First-principles data

Within DFT (PBEsol), monoclinic Ga₈P₃As₂Sb₃ [#6] (biaxially strained by -1.2% in the (100) plane) is found to have a theoretical energy gap of 0.00 eV. tetragonal lanthanum niobate (LaNbO₄) [#115] was studied in r2SCAN meta-GGA (remark: doubtful), where its electron effective mass m* equals 0.72 m_0. Within DFT (PBEsol), hexagonal ordered Ta₀.₅Nb₀.₅C [#174] (ε_[0001] = +2.25%, uniaxial) is found to have a density of states within about 0.4 eV of the Fermi energy of 0.543 states/eV per atom. Within SevenNet-l3i5 (machine-learned potential), tetragonal HfNbO₄ [#119] is found to have a polycrystalline shear modulus in the Voigt-Reuss-Hill approximation of 28.76 GPa, a polycrystalline Young's modulus (Hill) of 81.80 GPa, a C11 of 260.2 GPa, a C12 of 190.4 GPa, a C13 of 143.4 GPa and a C33 of 175.6 GPa. Within r2SCAN meta-GGA, tetragonal CPb₃ [#115] (remark: doubtful: it includes the strain energy of another functional's geometry) is found to have a formation energy per atom of 0.83 eV/atom. Within DFT (PBE), DyCoSn [Pnma] is found to have an a of 7.295 Å, a b of 4.595 Å and a lattice constant c of 7.289 Å. Experiment gives it a = 7.156, b = 4.546, c = 7.474 Å (diffraction, on the paper's own axes). Within HSE06@PBE, HAlO2 [Pmn21] (at 2.5 GPa) is found to have a theoretical lowest direct bandgap of 7.713 eV. tetragonal Fe₂Ru₂Ni [#107] was studied in revTPSS, where its density of states within about 0.2 eV of the Fermi energy equals 1.183 states/eV per atom, its spin polarization near EF equals -22.93 % and its largest local spin magnetic moment μ_spin equals 2.683 Bohr magnetons. rhombohedral ordered Sn₀.₇₅Si₀.₂₅O₂ [#148] was studied in HSE06 hybrid DFT, where its theoretical lowest direct bandgap equals 3.036 eV. rhombohedral CdZnSn₂O₆ [#146] was studied in MACE-MPA-0 (machine-learned potential), where its compression modulus equals 129 GPa. CsF [P63/mmc] was studied in r2SCAN meta-GGA, where its atomic volume equals 32.8 Å^3/atom. In the lab, CsF (Fm-3m) shows a volume of 27.11 Å³/atom (diffraction). tetragonal BaSrTiHfO₆ [#82] (biaxially strained by -2% in the (110) plane) was studied in DFT (PBEsol), where its energy relative to the unstrained structure equals 13.61 meV per atom and its mean in-plane stress σ∥ (positive = tensile) equals -8.434 GPa.